Calculated properties

Ag2Te4O11 (Pmmn); DFT-r2SCAN; K0: 80 GPa
manganese chromite (MnCr₂O₄) (Fd3̄m, #227), (311) facet; RPBE; adsorption energy of atomic hydrogen at the GGA-RPBE level: -0.63 eV
alpha-MoO3 (Pnma); r2SCAN+rVV10; crystallographic density Dx: 4.83 g/cm^3; energy relative to the most stable decomposition products: 24 meV atom⁻¹; atomization energy per atom: 5.71 eV atom⁻¹ [experimental value: density = 4.7 g/cm³ (298 K), cohesive energy = 2136 kJ/mol (orthorhombic, atomization energy at 0 K)]
AgB₃O₅ (P6̄2c, #190); DFT-r2SCAN; V/N: 12.9 Å³ per atom
YRh₃Be (Pm3̄m, #221); DFT-r2SCAN; crystallographic density Dx: 8.95 g/cm^3; energy relative to the most stable decomposition products: 132 meV atom⁻¹; atomization energy per atom: 5.43 eV atom⁻¹; DOS at EF: 0.73 per eV per atom
Hg₂Zn₃₃IrTe₃₆ (Pmm2, #25); DFT-r2SCAN; magnetic moment per atom: 0.00 Bohr magnetons per atom
Rb2Se (Pnma); DFT-HSE06; calculated band gap: 2.64 eV
KLiTa4Te3 (Cmcm); DFT-r2SCAN; enthalpy of formation: -0.57 eV atom⁻¹
CsTi₃SnBi₃ (R3̄m, #166); r2SCAN+rVV10; crystallographic density Dx: 7.59 g/cm^3; energy relative to the most stable decomposition products: 11 meV atom⁻¹; atomization energy per atom: 3.74 eV atom⁻¹; DOS at EF: 0.49 per eV per atom
Al2Mo3O12 (R-3c); DD-r2SCANH with spin-orbit coupling; calculated band gap: 7.11 eV
Mo₃Ga₂B₄ (Immm, #71); DFT-r2SCAN; crystallographic density Dx: 8.18 g/cm^3; energy relative to the most stable decomposition products: 83 meV atom⁻¹; atomization energy per atom: 5.57 eV atom⁻¹; DOS at EF: 0.29 per eV per atom
MoGaGe (Fdd2, #43); DFT-r2SCAN; calculated band gap: 0.00 eV
CsRbBa₃IrTa₃O₁₃ (Cmcm, #63); r2SCAN+rVV10; crystallographic density Dx: 8.13 g/cm^3; energy relative to the most stable decomposition products: 3 meV atom⁻¹; atomization energy per atom: 6.44 eV atom⁻¹
Cu₂InGaS₄ (I4̄, #82), (110) facet; r2SCAN+rVV10; surface energy: 0.82 J m-2
silicon disulfide (SiS₂) (Ibam, #72); DFT-HSE06; V/N: 31.8 Å³ per atom [experimental value: SiS2 (I-42d): volume = 21.34 Å³/atom (diffraction)]
WGe (P2₁3, #198), dilute As impurity; DFT-r2SCAN; solution energy of As relative to its pure element: 0.06 eV; solution enthalpy ΔH_sol of As at the solid solubility limit: 0.23 eV; ΔV_rel(As): 0.4 Å³; change in heat of solution ΔH_sol on going from the elemental reference to saturation: 0.16 eV
Ti₅Si₃C (P6₃/mcm, #193), (213̄2) facet; DFT-r2SCAN; surface energy: 2.39 J m-2
SrZnAlF7 (C2/c); DFT-r2SCAN; K0: 81 GPa
Mg₃Hf₄TiN₈ (P4̄m2, #115); revTPSS; enthalpy of formation: -1.60 eV atom⁻¹
ScIn2Se4 (R-3m); vdW-DF-cx; crystallographic density Dx: 5.17 g/cm^3; energy relative to the most stable decomposition products: 104 meV atom⁻¹; DOS at EF: 0.54 per eV per atom
Ni₇Pt₄Te (P4/mmm, #123); DFT-r2SCAN; crystallographic density Dx: 14.06 g/cm^3; energy relative to the most stable decomposition products: 93 meV atom⁻¹; atomization energy per atom: 4.85 eV atom⁻¹; DOS at EF: 0.88 per eV per atom
InAl₃Sb₄ (Pmm2, #25); HSE06 with spin-orbit coupling; calculated band gap: 1.14 eV
Ni₆V₂O₉ (P1̄, #2); DFT-HSE06; magnetic moment per atom: 0.00 Bohr magnetons per atom
La₁₂Cu₁₁AuO₃₆ (P1̄, #2); DFT-r2SCAN; magnetic moment per atom: 0.00 Bohr magnetons per atom
La₂Sc₅Zr₃C₂N₈ (Cm, #8); DFT-r2SCAN; V/N: 13.5 Å³ per atom
CsBa₄Ge₃ (I4/mcm, #140); r2SCAN+rVV10; V/N: 38.5 Å³ per atom
ScTaC₂ (Fd3̄m, #227); DFT-r2SCAN; enthalpy of formation: -0.83 eV atom⁻¹
Hf₂Zr₄Ru₇Ag₂ (I4/mmm, #139); DFT-r2SCAN; V/N: 17.0 Å³ per atom
TmZrGe₄ (Amm2, #38); DFT-r2SCAN (remark: 4f moments left out); magnetic moment per atom: 0.00 Bohr magnetons per atom
Zr₃₆Au₁₆C₁₈PS (Pm, #6); DFT-r2SCAN; V/N: 16.9 Å³ per atom
BeSiB₂ (I4₁/amd, #141); DFT-r2SCAN; enthalpy of formation: 0.14 eV atom⁻¹
La₂₂YThOTe₄₆ (P1, #1), (001) facet; RPBE (remark: on the OTe11 side of (001), N next to La, H to La and O); DFT-RPBE NH₃ dissociation barrier starting from the gas-phase molecule: 0.52 eV; dissociation barrier of adsorbed NH₃ (RPBE): 1.26 eV; ETS for NH₃ dissociation in RPBE: 0.52 eV